Simulation summary

At the revPBE0 level, beta-BaHfP2O8 shows a calculated energy band gap of 7.03 eV.
According to DFT (PBEsol), Mg3Zn2Se2Te3 (R3m) (+1% biaxial strain in the (10-10) plane) has a calculated energy band gap of 0.79 eV.
According to DSH, CdIn2SiN4 (I-42m) (at a pressure of 5 GPa) has a calculated energy band gap of 1.92 eV.
According to r2SCAN+D3(BJ), BiInSb2Te6 (R3m) (remark: doubtful: the gap is so narrow that the bands may be crossed or inverted) has a calculated energy band gap of 0.10 eV.
According to DFT-LDA, In2Al4P3As3 (P3m1) has a calculated energy band gap of 0.66 eV.
At the HSE06 hybrid DFT level, K3SbTe3 (R3m) shows a calculated energy band gap of 1.68 eV.
At the DFT (PBEsol) level, cesium strontium calcium hydride (Cs2SrCaH6) (Fm-3m) shows a calculated energy band gap of 2.70 eV.
According to rev-vdW-DF2, ZrTi2S2Se4 (C2) has a calculated energy band gap of 0.00 eV.
At the r2SCAN-L level, BaRuZnGe2 (I-4m2) shows a calculated energy band gap of 0.00 eV.
At the r2SCAN meta-GGA level, HfScRh2Cu2Si4 (C222) shows a calculated energy band gap of 0.00 eV.
According to HSE06 hybrid DFT, rubidium potassium oxide (RbKO2) (C2/c) (+0.75% axial strain in the [001] direction) has a calculated energy band gap of 3.67 eV.
At the HSE06+D3 level, VSeBr (P21/m) (remark: doubtful: the k-points may have missed a band edge, or a crossing of bands) shows a calculated energy band gap of 1.33 eV.
Experimentally, GaAl2N3 (alloy, P63mc) has a band gap of 4.87 eV (film, optical transmittance and reflectance). According to DFT-LDA, GaAl2N3 (I4/mmm) has a calculated energy band gap of 2.48 eV.
According to rSCAN, hafnium tantalum niobium carbide (Hf3Ta2NbC6) (P-3m1) has a calculated energy band gap of 0.00 eV.
According to HSE06 hybrid DFT, calcium cadmium zinc telluride (Ca2CdZnTe4) (I-4) has a calculated energy band gap of 2.81 eV.
According to HISS, LaCo3Pd2 intermetallic (Cmmm) (-2% axial strain in the [010] direction) has a calculated energy band gap of 0.00 eV.
At the ωB97X level, HgZnSSe (P3m1) (+3% biaxial strain parallel to (0001)) shows a calculated energy band gap of 5.01 eV.
According to r2SCANh, cadmium zinc sulfide (Cd3Zn5S8) (P3m1) (at the lattice parameters of Mg3Zn5S8) has a calculated energy band gap of 2.60 eV.
According to TM, strontium niobium oxide (Sr2NbO4) (I4/mmm) (at a pressure of 20 GPa) has a calculated energy band gap of 0.00 eV.
As measured, Ga0.5In0.5As (alloy, F-43m) has a band gap of 0.72 eV (polycrystal, 300 K, direct, n = 5e16 to 2.5e18 cm-3, photoconductivity). At the r2SCAN meta-GGA level, indium gallium arsenide (InGaAs2) (I-42d) shows a calculated energy band gap of 0.45 eV.
At the HSE06 hybrid DFT level, strontium yttrium scandium telluride (SrYScTe4) (P2/m) (+2.4% (001) biaxial strain, out-of-plane dimension fixed) shows a calculated energy band gap of 1.42 eV.
According to PBEsol+DMFT, hafnium titanium silicide (HfTiSi2) (Pmn21) has a calculated energy band gap of 0.00 eV.
At the HSE06 hybrid DFT level, zirconium vanadium nitride (ZrV3N4) (I4/mmm) shows a calculated energy band gap of 0.00 eV.
At the HSE06 hybrid DFT level, cesium ytterbium chloride (Cs2YbCl4) (I4/mmm) (-0.75% biaxial strain parallel to (001)) shows a calculated energy band gap of 2.77 eV.
According to TASK, pyrochlore lutetium titanate (at a pressure of 4.5 GPa) has a calculated energy band gap of 3.57 eV.
At the HSE06 hybrid DFT level, niobium diphosphide (C2/m) (+1% biaxial strain parallel to (001)) shows a calculated energy band gap of 0.00 eV.
When BaO (Fm-3m) is measured, the band gap is 4.2 eV (single crystal). According to LAK, NiAs-type BaO (P63/mmc) has a calculated energy band gap of 2.94 eV.
According to DFT (PBEsol), TaNi2Cu (Pmmm) (on the lattice of TaPt2Cu) has a calculated energy band gap of 0.00 eV.
At the SOGGA level, CrIr5 (Cmmm) shows a calculated energy band gap of 0.00 eV.
At the MS-B86bl level, magnesium zinc selenide (Mg3ZnSe4) (I-42m) shows a calculated energy band gap of 2.76 eV.
Experiment gives CuInS2 (I-42d) a band gap of 1.5 eV (tetragonal, direct). According to BEEF-vdW, chalcopyrite CuInS2 (I-42d) (remark: doubtful: the gap is so narrow that the bands may be crossed or inverted) has a calculated energy band gap of 0.03 eV.
At the DFT (PBEsol) level, FeIr3 (Fmmm) shows a calculated energy band gap of 0.00 eV.